First-principles data

| formula | space group | case | expt. | functional | remark | result |
|---|---|---|---|---|---|---|
| Hf2CuAl3 | Cm | - | - | MACE-MPA-0 (machine-learned potential) | - | min. optical phonon freq. at Γ (imag. as negative) 58.41 cm⁻¹ |
| MoPt2-type VPt2 | Immm | - | formation enthalpy -111.6 kJ/mol (direct synthesis calorimetry at 1473 K) | DFT-PBE | - | heat of formation -0.56 eV/atom |
| Ga4PAs2Sb(010) slab | No. 8 | 4.1 Å film | - | DFT-PBE | - | mean nearest-neighbour distance 2.413 angstrom; separation of the film's two opposite outermost atomic planes 3.146 angstrom; minimum nearest-neighbour distance 2.317 angstrom |
| Rb2PdTe2 | Immm | (100) surface, 8.0 Å film | - | optB88-vdW | doubtful: it includes the strain energy of another functional's geometry | E_surf 0.64 J m⁻² |